Simulation summary

## GeSi11 (space group Pmm2)
HSE06 results
calculated energy gap: 1.16 eV

## TaRu5 (space group P-62m)
LAK results
enthalpy of formation: -0.11 eV/atom

## KRb3Ag4Se4 (space group I4mm), +5.4% shear, axes [001] and [110]
r2SCAN+D3(BJ)+SOC results
calculated energy gap: 0.85 eV

## Pb5S4Te (space group C2/m)
HSE06 results
calculated energy gap: 0.93 eV

## AgCuZn2 (space group P4/mmm)
r2SCAN results
a-axis length: 2.964 Å
unit-cell parameter c: 6.357 Å
density: 8.987 g/cc
mean NN distance: 2.580 Å

## GeSi3 (space group P-4m2)
Tersoff (force field) results
volume per atom: 20.6 Å^3/atom

## ZrTaZn4 (space group F-43m)
r2SCAN results
lowest zone-center optical phonon frequency (negative if imaginary): 100.7 cm-1

## Mg4Bi2O (space group I4/mmm)
r2SCAN results
enthalpy of formation: -0.97 eV/atom

## VWCr2 (space group Fm-3m)
SOGGA results
enthalpy of formation: -0.06 eV/atom

## Hf3FeRh2 (space group P4/mmm)
r2SCAN results
volume per atom: 16.8 Å^3/atom

## Fe6AlGe (space group P4/mmm)
PET-OMat-S (machine-learned potential) results
modulus of rigidity (Hill average): 59.10 GPa
E_Hill: 155.1 GPa
elastic tensor component C11: 166.5 GPa
elastic tensor component C12: 124.3 GPa
elastic tensor component C13: 121.7 GPa
elastic tensor component C33: 170.7 GPa

## Ta4ON (space group I-4m2)
PBEsol results
electron-phonon resistivity at 300 K: 22.4 micro-ohm cm

## BaSiN2 (space group I-42d)
HSE06 results
calculated energy gap: 3.30 eV
observed: BaSiN2 (Cmce): optical gap 4.1 eV (roughly, at an unstated temperature)

## Cs4PI (space group C2/m)
M06-SX results
remark: doubtful: the gap is so narrow that the bands may be crossed or inverted
calculated energy gap: 0.13 eV

## Mo2BSi (space group P63/mmc)
r2SCAN+SOC results
volume per atom: 13.0 Å^3/atom

## HfPtSSe3 (space group P3m1)
HSE06+D3(BJ) results
enthalpy of formation: -1.07 eV/atom